Computed values

1. orthorhombic MoReS₂Te₂ (Imm2, No. 44): PET-OMat-S (machine-learned potential) mean atomic volume 22.2 Å³/atom
2. In6SbAs2P3 (P31m), Fe substituting for In (next to 2 As, 1 P and 1 Sb), 1 in 18: HSE06 (remark: doubtful: the step to a band edge, which was taken from another method's bands, may not hold here) computed largest E_g near the Fermi energy 0.633 eV, computed highest occupied to lowest unoccupied eigenvalue gap 0.633 eV
3. In₄TeSe₂S, two-dimensional (2D) nanosheet: PBEsol (remark: doubtful: it includes the strain energy of another functional's geometry) ΔE_f -0.42 eV atom⁻¹
4. monoclinic Nb₂Mo₃ (C2/m, No. 12), (100) surface, slab thickness = 13.1 Å: PBE E_vac − E_F 3.98 eV
5. rutile VO₂ (P4₂/mnm, No. 136), (100) surface, slab thickness = 9.1 Å: PBE+U (remark: doubtful) computed E_gap 0.00 eV [expt.: bulk VO2 (P21/c): band gap 0.7 eV (300 K)]
6. rhombohedral TiSSe (R3m, No. 160), two-dimensional (2D) nanosheet, layer count 1: PBE+D3(BJ) electron affinity 5.69 eV
7. orthorhombic RuNiGe₂ (Pmn2₁, No. 31), (100) surface, slab thickness = 7.9 Å: PBEsol average nearest-neighbour interatomic distance 2.364 Å, geometric slab thickness excluding atomic radii 6.301 Å, shortest interatomic distance d_min 2.310 Å
8. In3GaN4 (Cm): HSEsol computed direct band gap 1.005 eV
9. BaCO3 (R3m), (11-20) surface, 5.4 Å film: PBE average nearest-neighbour interatomic distance 1.583 Å, geometric slab thickness excluding atomic radii 4.003 Å, shortest interatomic distance d_min 1.293 Å
10. LiOsO3 (R-3c), (11-20) surface, 7.6 Å film: PBEsol surface energy γ 1.43 J m-2
11. CuPt-type InGaAs₂, neutral vacant In site, simulation box of 28 atoms: r²SCAN mean outward displacement of first-shell atoms from the defect site -0.353 Å, maximum host-atom displacement 0.434 Å
12. SnBiSbS4 (R3m), sheet, 2 layers: LDA energy of cleavage 0.28 J m-2
13. 6H-SiC (P6₃mc, No. 186), Sb dopant on a Si site (site 2 of 3), sublattice concentration 1/24: SevenNet-0 (machine-learned potential) ΔE_sub 3.51 eV
14. monoclinic Ge₃Sn₄Si (Cm, No. 8): SevenNet-l3i5 (machine-learned potential) ΔH_mix relative to Ge₃Si₅ (Cm) and Ge₃Sn₅ (Cm) 26.50 meV atom⁻¹
15. Tl2O (R-3m), sheet, 4 layers: LDA energy of cleavage 0.31 J m-2
16. orthorhombic ThAu (Cmcm, No. 63): PBEsol average DOS within approximately ±0.4 eV of the Fermi level 0.979 states/eV per atom
17. monoclinic BiSbS₃ (Cm, No. 8), two-dimensional (2D) nanosheet, thickness of 2 layers: HSE06 (remark: doubtful) electron affinity 4.84 eV
18. trigonal Mg₂ZnO₃ (P3̄m1, No. 164): r²SCAN a 2.991 Å, cell length c 14.61 Å
19. orthorhombic TiTaGe₂Si₂ (F222, No. 22): PET-OMat-S (machine-learned potential) incompressibility 147 GPa
20. Ir: PW91 mean atomic volume 14.5 Å³/atom [expt.: volume 14.15 Å³/atom (diffraction)]
21. monoclinic Na₃SbO₄ (P2/c, No. 13), N dopant on an O site (5-fold site), x_N = 12.5%: r²SCAN a 5.812 Å, b-axis length 6.622 Å, cell length c 5.448 Å, average distance from the dopant site to its nearest neighbor 2.022 Å, change in cell volume per atom 2.260 %
22. orthorhombic MgSiN2 (Pna21): HSE06+D3(BJ) computed largest E_g near the Fermi energy 5.353 eV, computed highest occupied to lowest unoccupied eigenvalue gap 5.353 eV [expt.: band gap 5.6 eV (wurtzite-type superstructure, orthorhombic, powder, X-ray absorption and emission spectroscopy)]
23. tetragonal MgMnGe (P4/nmm, No. 129), (001) surface, slab thickness = 19.3 Å: PBE (remark: doubtful) degree of spin polarisation around E_F -27.32 %
24. tetrataenite (NiFe), (110) surface, slab thickness = 8.7 Å: LDA average DOS within approximately ±0.2 eV of the Fermi level 1.040 states/eV per atom, degree of spin polarisation around E_F -40.18 %, largest on-site spin moment 2.820 Bohr magnetons
25. orthorhombic CoNiGeSi (Pmc2₁, No. 26): SevenNet-0 (machine-learned potential) (remark: without LO-TO splitting) highest Γ-point phonon frequency 341 cm^-1
26. orthorhombic CsSi (Cmcm, No. 63): AM05 (remark: doubtful: it includes the strain energy of another functional's geometry) ΔE_f 0.10 eV atom⁻¹
27. orthorhombic PtNiAl₂ (Pmn2₁, No. 31): SevenNet-l3i5 (machine-learned potential) shear modulus (VRH average) 41.91 GPa, isotropic Young's modulus in the Voigt–Reuss–Hill (VRH) scheme 114.9 GPa, isotropic Poisson ratio (VRH) 0.370
28. monoclinic Si₆C₅Ge (Cm, No. 8), Sb dopant on a Si site (site 5 of 6), x_Sb = 16.7%: PBE average DOS within approximately ±0.4 eV of the Fermi level 0.205 states/eV per atom
29. WMoSe2S2 (P3m1): LDA+SOC incompressibility 59 GPa
30. orthorhombic PtGa₄ (Ccce, No. 68), (110) surface, slab thickness = 10.1 Å: PBEsol average DOS within approximately ±0.2 eV of the Fermi level 0.346 states/eV per atom
31. Ru5Cu2Al7 (P4/mmm): PBEsol average DOS within approximately ±0.4 eV of the Fermi level 0.484 states/eV per atom
32. BiAlS3 (P3m1), sheet, 2 layers: PBE+D4 (remark: doubtful) electron affinity 3.64 eV